lithium tetraselenophosphate [Pmn2$_1$], (010) plane strained biaxially by -1.6% by PET-MAD-S 1.6+D3(BJ) (machine-learned potential) → volume per atom 22.1 Å³ per atom
CoPd$_7$ [Fm$\bar{3}$m] by r2SCAN meta-GGA → volume per atom 14.6 Å³ per atom
CaPd3Ge [Imma] by DFT (PBEsol) → heat of formation -0.59 eV/atom
InAlO3 [R3c], -3% biaxial strain in the (10-10) plane by DFT (PBEsol) → lowest q = 0 optical phonon frequency ν$_{opt}$ (minus sign if imaginary) 138.6 cm-1, mean clamped-ion dielectric constant 4.270, static refractive index n(0) averaged over directions 2.067
magnesium arsenide [C2/m] by SOGGA11 (remark: doubtful) → electron effective mass 0.12 m₀
Cs$_6$H$_4$ClF [C2/m] by HSE06 hybrid DFT → volume per atom 33.9 Å³ per atom
CrWRh$_{10}$ [Cm] by WC (remark: doubtful: it includes the strain energy of another functional's geometry) → heat of formation -0.10 eV/atom
Sc$_2$Sb$_2$Se$_3$Te$_3$ [Pm] by rev-vdW-DF2 → volume per atom 28.2 Å³ per atom
TaV2Ni6Mg3 [Cmmm] by DFT (PBEsol) → bulk modulus B 136 GPa
C$_{10}$H$_{15}$N$_3$O$_8$ [P1], pressure: 4 GPa by TASK → calculated energy gap 5.09 eV
MgCdZn2S4 [I-4m2] by r2SCAN meta-GGA → calculated energy gap 0.46 eV
tetragonal DyCu2Si2 [I4/mmm] by r2SCAN meta-GGA → total magnetic moment per atom 0.96 Bohr magnetons per atom
Mg$_5$Se$_4$Te [I4/mmm] by MACE-MPA-0 (machine-learned potential) (remark: without LO-TO splitting) → top zone-centre optical mode 286 cm-1
Ru$_7$Al [Fm$\bar{3}$m], in the Co$_7$Al lattice by v2-sregTM → N(E) within ~0.2 eV of E$_F$ 0.814 states/eV per atom
Fe$_2$Co$_7$Ni$_3$ [Cm] by BEEF-vdW (remark: doubtful: it includes the strain energy of another functional's geometry) → heat of formation 0.02 eV/atom
NbNi7 [Fm-3m] by HSE06 hybrid DFT (remark: doubtful: it includes the strain energy of another functional's geometry) → heat of formation -0.02 eV/atom
Mg$_4$VO$_5$ [I4/m], parallel spin alignment by AM05 → largest atomic spin magnetic moment 2.115 Bohr magnetons
IrCu$_3$Al$_4$ [P4/mmm] by rMS-RPBEl → N(E) within ~0.2 eV of E$_F$ 0.323 states/eV per atom
YSbSe3 [Cc] by HSEsol → calculated minimum direct band gap 1.160 eV
Nb$_3$Au$_2$ [I4/mmm], (001) plane strained biaxially by +0.5% by PET-OMAD-S (machine-learned potential) → E$_{strain}$ 0.716 meV/atom, mean in-plane stress (negative in compression) 1.321 GPa
MnPtCuAl [F$\bar{4}$3m], parallel spin alignment by DFT (PBEsol) → volume per atom 13.5 Å³ per atom
V6InSn [Pm-3] by v2-sregTM → N(E) within ~0.2 eV of E$_F$ 1.750 states/eV per atom
B1 tantalum carbide by MS1 → volume per atom 11.0 Å³ per atom [measured: volume 11.04 Å³/atom (diffraction)]
C4H12Si [Pnma], at 2 GPa by r2SCAN+D3(BJ) → electron effective mass 0.58 m₀
C$_8$H$_{18}$As$_2$O$_4$ [C2/m], pressure: 2 GPa by HSE06+D3 → distance from arsenic to the furthest atom in its first coordination sphere 1.508 Å, relative change in volume ΔV/V$_0$ -12.83 %
HfZr$_2$VN$_4$ [Cm], +1.5% uniaxial deformation along [100], cell otherwise fixed by HSE06 hybrid DFT → calculated energy gap 0.00 eV
HfTiZr$_4$Si$_4$ [P4/m] by DFT-LDA → N(E) within ~0.2 eV of E$_F$ 0.902 states/eV per atom
YNaPb$_2$S$_4$ [P2/m] by DFT-LDA (remark: doubtful) → electron effective mass 0.33 m₀
Ti$_2$MoN$_3$ [Immm] by DFT-LDA → heat of formation -1.90 eV/atom
AgInSn [R3m] by MS-PBEl → volume per atom 23.0 Å³ per atom
C$_5$H$_5$ClISb [P2$_1$/m] by r2SCAN+D3(BJ)-ATM → electron effective mass 1.03 m₀
C$_4$O$_2$Se$_4$ [P2$_1$/c] by r2SCAN+D3(BJ) → heat of formation 0.00 eV/atom